First-principles data

With BLYP, we obtain for Y₂AgCd (P4/mmm, No. 123) (biaxially strained by +1.2% in the (001) plane) a density of states within about 0.2 eV of the Fermi level of 1.031 states/eV per atom, a mean Fermi velocity of 2.669 10⁵ m/s and a mean in-plane stress, positive in tension of 0.848 GPa. With HSE06 hybrid DFT, we obtain for TiGa7 (Fm-3m) (+0.5% biaxial strain in the (001) plane) a density of states within about 0.2 eV of the Fermi level of 0.486 states/eV per atom, an energy relative to the unstrained cell of 0.282 meV/atom and a mean in-plane stress, positive in tension of 0.516 GPa. Calculations on Cd5S2SeTe2 (I4mm) (at 2 GPa) with vdW-DF-cx yield a density of states within about 0.2 eV of the Fermi level of 0.198 states/eV per atom. Calculations on Au₅AgSb (P4/mmm, No. 123) (biaxially strained by -1.5% in the (100) plane) with r2SCAN meta-GGA yield a density of states within about 0.2 eV of the Fermi level of 0.377 states/eV per atom, an energy relative to the unstrained cell of 2.082 meV/atom and a mean in-plane stress, positive in tension of -1.083 GPa. Calculations on D1a WNi₄ with WC yield a density of states within about 0.2 eV of the Fermi level of 0.935 states/eV per atom. Calculations on Rh₂CuAl₃ (P4/mmm, No. 123) with DFT (PBEsol) yield a density of states within about 0.2 eV of the Fermi level of 0.239 states/eV per atom, a shear modulus (Hill average) of 91.97 GPa, a Young's modulus (Hill average) of 235.8 GPa, an elastic constant C11 of 286.7 GPa, an elastic constant C12 of 130.4 GPa and an elastic constant C13 of 136.6 GPa. With HSE06 hybrid DFT, we obtain for RbGeO (I4/mmm) a density of states within about 0.2 eV of the Fermi level of 0.147 states/eV per atom. Calculations on Co3Ni4 (R3) (+1.5% shear strain between [1-100] and [0001]) with OFR2 yield a density of states within about 0.2 eV of the Fermi level of 1.074 states/eV per atom, a spin polarisation near the Fermi level of -72.15 % and a largest spin moment on one atom of 1.701 μB. Calculations on Sr₃Al₂Cd₄ (C2/m, No. 12) (in the Sr₃Al₂Sn₄ lattice) with DFT-LDA yield a density of states within about 0.2 eV of the Fermi level of 0.548 states/eV per atom. Calculations on L12 Pt₃Sn with r2SCAN meta-GGA yield a density of states within about 0.2 eV of the Fermi level of 0.286 states/eV per atom and a mean Fermi velocity of 3.201 10⁵ m/s. With DFT (PBEsol), we obtain for Sr2MgAl3 (Cm) a density of states within about 0.2 eV of the Fermi level of 0.500 states/eV per atom, a shear modulus (Hill average) of 26.67 GPa, a Young's modulus (Hill average) of 65.73 GPa, a Poisson's ratio (Hill average) of 0.232, a longitudinal speed of sound in a polycrystal of 5.065 km/s and a transverse speed of sound in a polycrystal of 2.991 km/s. Calculations on Sc₂RuNi (Fm3̄m, No. 225) with DFT-LDA yield a density of states within about 0.2 eV of the Fermi level of 0.453 states/eV per atom and a mean Fermi velocity of 4.223 10⁵ m/s. With OFR2, we obtain for Ti6InSn (Pmm2) a density of states within about 0.2 eV of the Fermi level of 1.008 states/eV per atom. With r2SCAN meta-GGA, we obtain for La₂Ir₃NiP₄ (P4̄m2, No. 115) (+3.6% shear, axes [110] and [001]) (remark: doubtful: the cells may differ in a second way, such as a distortion that only some of them made, so their differences needn't come from the stated change) a density of states within about 0.2 eV of the Fermi level of 0.539 states/eV per atom, an energy relative to the unstrained cell of 5.617 meV/atom and a shear stress of 3.124 GPa. Calculations on Mo₂IrAg₂Pt₃ (Pmm2, No. 25) ([001] axis strained uniaxially by -2%) with r²SCAN+rVV10+SOC yield a density of states within about 0.2 eV of the Fermi level of 0.854 states/eV per atom. Calculations on Y₂PbC (P6₃/mmc, No. 194) with rev-vdW-DF2 yield a density of states within about 0.2 eV of the Fermi level of 0.412 states/eV per atom. Calculations on ZnInPO (Pmc2₁, No. 26) with DFT-LDA yield a density of states within about 0.2 eV of the Fermi level of 0.088 states/eV per atom. With r2SCAN meta-GGA, we obtain for iron telluride (Fm3̄m, No. 225) (remark: not the ground state) a density of states within about 0.2 eV of the Fermi level of 2.254 states/eV per atom, a mean Fermi velocity of 1.827 10⁵ m/s, a spin polarisation near the Fermi level of -79.99 % and a largest spin moment on one atom of 3.214 μB. Measurements on FeTe (P4/nmm) find an ordered moment of 2 μB (for Fe, approximate, slightly off-stoichiometric). With DFT-LDA, we obtain for MnCoGe (P6₃/mmc, No. 194) a density of states within about 0.2 eV of the Fermi level of 0.787 states/eV per atom, a spin polarisation near the Fermi level of -15.05 % and a largest spin moment on one atom of 2.171 μB. Experimentally, it has an ordered moment of 2.4 μB (hexagonal Ni2In-type, for Mn, NMR). Calculations on AgCu₃Zn₄ (P4/mmm, No. 123) (+1.5% axial strain along [001] at fixed cross-section) with r²SCAN-L yield a density of states within about 0.2 eV of the Fermi level of 0.253 states/eV per atom. With r2SCAN meta-GGA, we obtain for CdMg₅ (P6̄2m, No. 189) a density of states within about 0.2 eV of the Fermi level of 0.332 states/eV per atom. With HSE06 hybrid DFT, we obtain for WOS (P4/nmm, No. 129) a density of states within about 0.2 eV of the Fermi level of 0.285 states/eV per atom. With HSE12s, we obtain for TiPdGe (P6̄2m, No. 189) (+2.4% axial strain along [0001] at fixed cross-section) a density of states within about 0.2 eV of the Fermi level of 0.261 states/eV per atom, an energy relative to the unstrained cell of 5.968 meV/atom and a uniaxial stress, positive in tension of 5.020 GPa. Calculations on MnFeZn₂ (I4/mmm, No. 139) (at a pressure of 3 GPa) with vdW-DF yield a density of states within about 0.2 eV of the Fermi level of 0.655 states/eV per atom, a mean Fermi velocity of 4.006 10⁵ m/s, a spin polarisation near the Fermi level of -44.37 % and a largest spin moment on one atom of 3.062 μB. With DFT (PBEsol), we obtain for DyPtPb (F4̄3m, No. 216) (in the DyAuPb lattice) a density of states within about 0.2 eV of the Fermi level of 3.625 states/eV per atom, a mean Fermi velocity of 0.918 10⁵ m/s, a spin polarisation near the Fermi level of -70.55 % and a largest spin moment on one atom of 4.751 μB. With r2SCAN meta-GGA, we obtain for CaPt₂AlGa (P4/nmm, No. 129) a density of states within about 0.2 eV of the Fermi level of 0.386 states/eV per atom, a shear modulus (Hill average) of 41.47 GPa, a Young's modulus (Hill average) of 111.5 GPa, an elastic constant C11 of 149.5 GPa, an elastic constant C12 of 99.68 GPa and an elastic constant C13 of 98.70 GPa. With r2SCAN meta-GGA, we obtain for MnAu₃ (I4/mmm, No. 139) (remark: not the ground state) a density of states within about 0.2 eV of the Fermi level of 0.353 states/eV per atom, a spin polarisation near the Fermi level of -17.27 %, a shear modulus (Hill average) of 28.50 GPa, a Young's modulus (Hill average) of 80.02 GPa, an elastic constant C11 of 165.3 GPa and an elastic constant C12 of 119.8 GPa. With optPBE-vdW, we obtain for Fe₃Co₂Sn₃ (R3m, No. 160) (at a pressure of 3 GPa) a density of states within about 0.2 eV of the Fermi level of 0.497 states/eV per atom, a spin polarisation near the Fermi level of 23.16 % and a largest spin moment on one atom of 2.689 μB. Calculations on Pt₂Pd₃Si₄ (P3m1, No. 156) with r2SCAN meta-GGA yield a density of states within about 0.2 eV of the Fermi level of 0.388 states/eV per atom. Calculations on TiB (Pnma) (+3% uniaxial strain along [100]) with AM05 yield a density of states within about 0.2 eV of the Fermi level of 0.510 states/eV per atom. Calculations on Ti₄MoAl₃ (P4/mmm, No. 123) with r²SCAN-L yield a density of states within about 0.2 eV of the Fermi level of 0.725 states/eV per atom. With r²SCAN-L, we obtain for Ti₂S (P6₃/mmc, No. 194) (in the Hf₂S lattice) a density of states within about 0.2 eV of the Fermi level of 1.031 states/eV per atom.